DFT results

## CsInWO4BrCl in C2/m
HSE results
calculated band-gap energy: 4.9 eV

## LiAg2Sb in Cmcm
r²SCAN results
root-mean-square Fermi speed ⟨v_F²⟩^(1/2): 7.76 10⁵ m/s
a-axis plasma energy ħω_p: 3.50 eV
plasma frequency ω_p along b: 4.33 eV
plasma frequency ω_p along c: 4.63 eV

## Hf2TcB2 in P4/mbm, (201) surface
r²SCAN results
surface energy γ: 3.0 J/m²

## HfTe2O6 in C2/m
r²SCAN results
calculated lowest direct bandgap: 3.66 eV
calculated band gap including spin-orbit coupling: 3.28 eV

## Cs2Au in I4/mmm
r2SCAN+rVV10 results
crystal density: 4.54 g/cc
energy above the convex hull of competing phases: 18 meV/atom
cohesive energy (E_coh): 1.99 eV atom⁻¹
D(E_F): 0.58 per eV per atom

## TiV5B8 in P-4m2
r²SCAN results
atomic volume: 9 A^3/atom

## Ge15Si3Se28S8 in C2
HSEsol results
formation energy per atom: -0.4 eV atom⁻¹

## CuScO3 in R3c
r2SCAN+U with independent particles and r2SCAN+U's gap, at long wavelengths results
IPA birefringence Δn(0) in the static limit: 0.056
independent-particle refractive index in the long-wavelength limit: 3.23

## D019 Co3Pt, double counting: fixed, bands: r2scan, kelvin: 300
r2SCAN+DMFT at 300 K with a fixed double counting results
relative resistivity variation (assumed scattering rate 1/τ → 0.1/τ): 27 %
κ_el (DMFT, PM phase, T = 300 K): 24.6 W m-1 K-1

## Li8Cu3ZnGe4 in P-43m
r2SCAN+rVV10 results
bulk modulus B: 67 GPa

## SmAl2C2 in Pnma
r²SCAN results
remark: 4f moments left out
net magnetic moment μ: 0.0 μ_B/atom

## Cu6HfTaTe7I in Cm
r2SCAN+rVV10 results
calculated band-gap energy: 1.3 eV

## Be2Nb2O7 in P-1
HSE results
atomic volume: 10 A^3/atom

## AuSbTe in P-1
r2SCAN+rVV10 results
remark: without scattering by electrons; metallic, and in good metals electrons carry most of the heat; the lattice part leaves out scattering by electrons, so may be too high
lattice contribution to the thermal conductivity along a at 300 K (Boltzmann transport, r2SCAN functional): 3.75 W m-1 K-1
κ_lat,b (300 K, BTE, r2SCAN): 2.02 W m-1 K-1
κ_L,c(300 K) from DFT (r2SCAN) + phonon BTE: 3.57 W m-1 K-1
mean κ_lat at 300 K with no phonon–isotope scattering (r2SCAN phonon BTE): 3.00 W m-1 K-1
r2SCAN-BTE phonon thermal conductivity at 300 K, maximised over all directions: 4.87 W m-1 K-1

## PrCd3P3 in P63/mmc, (20-21) surface
r²SCAN results
remark: may be polar
surface energy γ: 0.7 J/m²

## Sr2TiTa2MoO12 in P3
HSE results
atomic volume: 14 A^3/atom

## Fe3Se in P4/nmm
r²SCAN results
atomic volume: 16 A^3/atom

## La4Ni3O8 in I4/mmm
r2SCAN+U results
atomic volume: 14 A^3/atom
lab value: volume = 13.72 Å³/atom (diffraction)

## Y3AlTe6 in Cmc21
HSE results
calculated band-gap energy: 1.7 eV

## ZnBeS2 in Pna21, (110) surface
r²SCAN results
surface energy γ: 0.6 J/m²

## Sc2HfAu3 in Cmmm, spin polarisation off
r²SCAN results
calculated band-gap energy: 0.0 eV

## Zn2AsP in Pca21
r²SCAN results
formation energy per atom: -0.2 eV atom⁻¹

## Pb2CdGeTe4 in R-3m, start: r²SCAN, carriers: holes
G₀W₀@r2SCAN results
m_h* (G0W0, lightest direction): 0.28 m₀
G0W0 hole effective mass along the heaviest direction: 0.85 m₀
assured hole DOS mass m_dh from single-shot GW: 0.49 m₀
hole Fermi-surface complexity factor from one-shot GW: 1.6
assured hole complexity factor (G0W0): 1.6

## Li5SiSb4 in C2/m, (111) surface
r²SCAN results
surface energy γ: 0.4 J/m²

## Hf4Ni4Ga2SbAs in I-4
r²SCAN results
bulk modulus B: 147 GPa

## wurtzite MnS
r2SCAN+rVV10 results
calculated band-gap energy: 2.4 eV

## BaMgCdSb2 in Pnma
rev-vdW-DF2 results
atomic volume: 31 A^3/atom

## Rb3MoO4 in Pnma
r2SCAN+U results
calculated band-gap energy: 1.5 eV

## ZnAl3As3Se in Pmn21
HSEsol results
remark: without LO-TO splitting
highest optical phonon frequency at Γ: 386 cm^-1

## rhombohedral Bi2Te3
vdW-DF-cx results
atomic volume: 34 A^3/atom
lab value: volume = 33.87 Å³/atom (diffraction)

## W2MoO7F2 in C2
r²SCAN results
photon-energy span of the optically clear window above the lowest-lying plasmon mode: 1.17 eV
bandwidth of hyperbolic dispersion: 0.00 eV
metric chroma (C*): 55
L*: 47
a* (redness/greenness): 43
b* value: 34

## Al4Rh2O9 in C2/m
HSE results
atomic volume: 9 A^3/atom